Calculated properties

compound, symmetry, system, experiment, method, remark, result
trigonal ordered Mg0.25Zn0.75O, No. 156, ε_biax = +1.6% in the (0001) plane, -, WC, -, electron effective mass 0.19 m₀
trigonal LaYTe3, No. 156, -, -, GW (G0W0@PBE), -, theoretical VBM–CBM gap 1.3 eV
indium(II) sulfide (InS), -, "2D form, -1.6% in-plane uniaxial strain perpendicular to the shortest lattice vector", -, HSE, -, theoretical E_g (direct) 2.770 eV
trigonal TaSiC2, No. 156, -, -, PET-OMAD-S (machine-learned potential), -, wavenumber of the lowest-lying optical phonon at the Brillouin zone centre (negative if imaginary) 47.62 cm^-1
Mn5Si3-type pentatantalum trisilicide, -, -, -, PW91, -, electronic density of states near the Fermi level (within about 0.4 eV) 0.634 states/eV per atom
YCrGe3, P63/mmc, -, -, PET-OMat-S (machine-learned potential), -, Voigt–Reuss–Hill shear modulus 14.59 GPa; modulus of elasticity (Hill average) 41.89 GPa; C11 136.2 GPa; C12 134.0 GPa; C13 70.54 GPa; C33 161.7 GPa
RuAu4, R-3m, "+1.5% biaxial strain in the (0001) plane, other dimensions held", -, GGA-PBE, doubtful, E_strain 8.195 meV atom⁻¹
rhombohedral BNT (NaBiTi2O6), No. 146, +1.6% axial strain in the [0001] direction, "unstrained Bi0.5Na0.5TiO3 (rhombohedral perovskite, R3c): band gap 3.3 eV", HSE, -, theoretical E_g (direct) 4.252 eV